{"formula": "InGaAlAs3", "sg": "Cm", "xc": "revTPSS", "calculated energy band gap [eV]": 0.77}
{"formula": "SnGeSb4Se8", "sg": "R-3m", "xc": "r2SCAN meta-GGA", "calculated energy band gap [eV]": 0.17}
{"formula": "InSbS2", "sg": "P-6m2", "xc": "HSE06 hybrid DFT", "calculated energy band gap [eV]": 0.00}
{"formula": "ordered In2S2.5Se0.5", "sg": "C2", "xc": "PW91", "calculated energy band gap [eV]": 0.37}
{"formula": "RbF", "sg": "Fm-3m", "case": "on the lattice of CsF", "xc": "DFT (PBEsol)", "calculated energy band gap [eV]": 4.92, "experimental value": "unstrained RbF (cubic NaCl, Fm-3m): band gap 10.0 eV"}
{"formula": "ordered KCl0.5Br0.5", "sg": "P-1", "xc": "HSE06@PBE", "calculated energy band gap [eV]": 5.75}
{"formula": "Mn2PCl", "sg": "Cm", "xc": "HSE06 hybrid DFT", "calculated energy band gap [eV]": 0.00}
{"formula": "ordered Hf0.6Zr0.4Se2", "sg": "P-3m1", "case": "+1% (0001) biaxial strain", "xc": "PBE+D3(BJ)", "calculated energy band gap [eV]": 0.18}
{"formula": "tritungsten carbide", "sg": "Pnma", "case": "(010)-plane biaxial strain: -2.4%, cell clamped out of plane", "xc": "r2SCAN meta-GGA", "calculated energy band gap [eV]": 0.00}
{"formula": "trizinc divanadate", "sg": "Cmce", "case": "+2.4% (100) biaxial strain", "xc": "PBE0", "calculated energy band gap [eV]": 5.01, "experimental value": "unstrained Zn3V2O8 (Cmce): band gap 2.96 eV (powder, UV-vis absorption edge with integrating sphere)"}
{"formula": "ZrWGe2Si2", "sg": "C2", "xc": "r2SCAN meta-GGA", "calculated energy band gap [eV]": 0.00}
{"formula": "Bi2YScO6", "sg": "P3m1", "xc": "vdW-DF", "calculated energy band gap [eV]": 2.05}
{"formula": "zinc pyroarsenate", "sg": "C2/m", "xc": "HSE06@PBE", "calculated energy band gap [eV]": 3.68}
{"formula": "wurtzite magnesium telluride", "case": "+0.8% (11-20) biaxial strain", "xc": "HSE06@PBE", "calculated energy band gap [eV]": 3.05, "experimental value": "unstrained MgTe (β, wurtzite, P63mc): band gap 3.49 eV (direct)"}
{"formula": "ordered Mg0.5Zn0.5O", "sg": "P3m1", "case": "-2% axial strain in the [0001] direction", "xc": "PBE+U", "calculated energy band gap [eV]": 2.45, "experimental value": "Mg0.5Zn0.5O (alloy, P63mc): band gap 4.5 eV (film)"}
{"formula": "cubic lead titanium oxide", "sg": "Pm-3m", "case": "P = 2.5 GPa", "xc": "HSE06 hybrid DFT", "calculated energy band gap [eV]": 2.74}
{"formula": "2H delafossite copper(I) gallium oxide", "xc": "GW (G0W0 from PBEsol)", "calculated energy band gap [eV]": 1.88, "experimental value": "CuGaO2 (phase not stated): optical gap 3.6 eV (direct absorption edge, at F and L points)"}
{"formula": "Ga2ScN3", "sg": "P6_3mc", "xc": "GW (G0W0 from PBE)", "calculated energy band gap [eV]": 3.04}
{"formula": "Hf2PtNiGe2", "sg": "P-4m2", "xc": "PW91", "calculated energy band gap [eV]": 0.25}
{"formula": "anhydrite (CaSO4)", "sg": "Cmcm", "case": "-0.8% uniaxial strain along [100]", "xc": "r2SCAN meta-GGA", "calculated energy band gap [eV]": 6.95}
{"formula": "scandium orthoniobate", "sg": "P-4m2", "xc": "HSE06 hybrid DFT", "calculated energy band gap [eV]": 3.32, "experimental value": "ScNbO4 (P2/c): optical gap 4.8 eV (from a fit with excitons, not a Tauc plot, at room temperature, by diffuse reflectance, on a powder)"}
{"formula": "HfNb2N3", "sg": "P2/m", "case": "P = 15 GPa", "xc": "WC", "calculated energy band gap [eV]": 0.00}
{"formula": "Ga4Al2P3Sb3", "sg": "P-4m2", "case": "-2.4% axial strain in the [110] direction", "xc": "PW91", "calculated energy band gap [eV]": 0.21}
{"formula": "SnGe2O6", "sg": "C2", "case": "+1.2% (001) biaxial strain", "xc": "r2SCAN meta-GGA", "calculated energy band gap [eV]": 3.26}
{"formula": "ordered Cd0.2Zn0.8S", "sg": "R3m", "case": "-1% axial strain in the [0001] direction", "xc": "DFT (PBEsol)", "calculated energy band gap [eV]": 1.58, "experimental value": "Cd0.2Zn0.8S (alloy, F-43m): band gap 3.25 eV (film, 190 nm, optical absorption)"}
{"formula": "AlBAs2", "sg": "I212121", "xc": "DFT (PBEsol)", "calculated energy band gap [eV]": 0.77}
{"formula": "ordered Ge1.5Si1.5N4", "sg": "R3", "case": "-1.2% axial strain in the [0001] direction", "xc": "HSE06@PBE", "calculated energy band gap [eV]": 4.61}
{"formula": "ordered In0.5Ga0.5As", "sg": "P3m1", "xc": "HSE06 hybrid DFT", "calculated energy band gap [eV]": 0.16, "experimental value": "In0.5Ga0.5As (alloy): band gap 0.8 eV (polycrystal, 100 K, direct, n = 5e16 to 2.5e18 cm-3, photoconductivity)"}
{"formula": "antifluorite dipotassium telluride", "xc": "HSE06 hybrid DFT", "calculated energy band gap [eV]": 2.88}
{"formula": "Mg2BVO6", "sg": "R3", "xc": "r2SCAN meta-GGA", "calculated energy band gap [eV]": 3.27}
{"formula": "Ge2N2O", "sg": "Cmc21", "xc": "HSE06@PBE", "calculated energy band gap [eV]": 4.29}
{"formula": "Mo2S3Se", "case": "sheet, +1% biaxial strain in its plane", "xc": "DFT-LDA", "calculated energy band gap [eV]": 1.58}